Calculated properties

crystal; space group; case; theory; remark; result; measured
Cu2GeSTe2; Imm2; -; WC; -; computed band gap 0.0 eV; -
NaBeP; P63/mmc; -; PBEsol; -; energy of formation -0.4 eV per atom; -
BaK2O7Ta2; I4/mmm; at 8 GPa; r2SCAN; -; volume 14 Å³ per atom; -
CuLaNiSc; Amm2; -; SCAN; -; density of states within about 0.2 eV of the Fermi level 0.767 states/eV per atom; -
HfRu3Sc2Si3; Amm2; -; AM05; -; energy of formation -1.0 eV per atom; -
orthorhombic GeNi; -; -; PET-OMat-S (machine-learned potential); -; volume 14 Å³ per atom; volume = 13.40 Å³/atom (diffraction)
GeHf2PtS8; C2/m; -; MACE-MPA-0 (machine-learned potential); -; volume 22 Å³ per atom; -
ZnGeN2; R3m; -; r2SCAN; -; energy of formation -0.1 eV per atom; -
Al3As3InSb; P3m1; -1.5% biaxial strain in the (10-10) plane; PET-OMat-S (machine-learned potential); without LO-TO splitting; top optical phonon 366 cm⁻¹; -
Y2Se3; C2/m; +3% biaxial strain in the (001) plane; PET-OMat-S (machine-learned potential); -; "energy relative to the unstrained cell 12.86 meV/atom; mean in-plane stress, positive in tension 2.259 GPa"; -
WO3; Pm-3m; +1.2% biaxial strain in the (111) plane; HSE06; -; "lattice constant a 3.796 Å; density 7.044 g/cm³; mean distance to the nearest neighbour 1.898 Å; shortest distance from W to its first shell of neighbours 1.898 Å; longest distance from W to its first shell of neighbours 1.898 Å; strain normal to the (111) plane -1.386 %"; "unstrained WO3 (Pm-3m): a = 3.772 Å (powder); unstrained WO3 (monoclinic, P21/c): density = 7.2 g/cm³"
Ca3AsBrCl2; P4/mmm; -; GAM; -; mean electron mass 0.46 electron masses; -
Br2GaI; C2/m; at 1 GPa; HSE06+D3; without LO-TO splitting; top optical phonon 316 cm⁻¹; -
AlHfInY; P4mm; -; HSE06; -; energy of formation -0.4 eV per atom; -
PdPt2Sb2; R-3m; -2% uniaxial strain along [1-100]; r2SCAN; -; "lattice constant a 3.983 Å; lattice constant c 21.34 Å; density 12.37 g/cm³; mean distance to the nearest neighbour 2.652 Å; shortest distance from Pd to its first shell of neighbours 2.795 Å; longest distance from Pd to its first shell of neighbours 2.813 Å"; -
AlNi3SrZn; P2/m; -; BLYP; -; volume 17 Å³ per atom; -
BiVZr; I4/mmm; -; HSE06; -; net moment 0.2 μB per atom; -
InRh2Sn3; Fmm2; -; PBEsol+DMFT; -; "largest lasting moment of a d shell in the paramagnet 0.043 μB; largest instantaneous moment of a d shell 1.155 μB; mass enhancement of the quasiparticles 1.053"; -
Al3Au2In; P-4m2; -; r2SCAN; -; volume 19 Å³ per atom; -
Au2BiGe2Sb; Pm; +1% uniaxial strain along [001], other dimensions held; PBEsol; -; density of states within about 0.2 eV of the Fermi level 0.447 states/eV per atom; -
Cs2F6Zr; P-3m1; -; r2SCAN; without LO-TO splitting; top optical phonon 569 cm⁻¹; -
GeSb2Te4; R3m; +2% biaxial strain in the (0001) plane, other dimensions held; rVV10; -; lowest optical phonon at the zone centre (negative if imaginary) 28.15 cm⁻¹; -
MgAl2TiO6; R3; -3.6% uniaxial strain along [0001], other dimensions held; DD-RSH-CAM; -; computed smallest direct gap 7.144 eV; -
4H-SZn; P63mc; +4.5% shear strain between [1-100] and [11-20]; B3PW91; -; computed smallest direct gap 3.606 eV; unstrained SZn (4H, P63mc): band gap = 3.85 eV
Ir2Nb2Sr; I4/mmm; -; HSE06; -; "elastic constant C33 181.8 GPa; elastic constant C44 50.39 GPa; Poisson's ratio (Hill average) 0.321; longitudinal speed of sound in a polycrystal 4.646 km/s; transverse speed of sound in a polycrystal 2.388 km/s; elastic Debye temperature 288.4 K"; -
CuAg3Br4; P-43m; -; LDA; -; energy of mixing from CuBr and AgBr in the F-43m structure 2.699 meV/atom; -
Bi3Ge2Mg2P; C2; -; r2SCAN; -; volume 31 Å³ per atom; -
Ta2AuSi; P4/mmm; -; r2SCAN; -; volume 16 Å³ per atom; -
CGe8Si7; R3m; -; PET-OMAD-S (machine-learned potential); -; volume 20 Å³ per atom; -
Ba3P4Zn2; C2/m; -; PBEsol; without LO-TO splitting; top optical phonon 416 cm⁻¹; -
Ru5Pt; P-62m; -; BEEF-vdW; -; "density of states within about 0.2 eV of the Fermi level 0.964 states/eV per atom; Drude plasma energy (mean over directions) 4.847 eV; Drude plasma energy (in the basal plane) 4.023 eV; Drude plasma energy (along c) 6.174 eV; resistivity times mean free path, ρλ (mean over directions) 9.356 10⁻¹⁶ Ω m²; resistivity times mean free path, ρλ (in the basal plane) 13.20 10⁻¹⁶ Ω m²"; -
MnO6Pd2Pt; Cmmm; -0.75% biaxial strain in the (001) plane; r2SCAN; -; "longest distance from O to its first shell of neighbours 2.143 Å; strain normal to the (001) plane 1.009 %"; -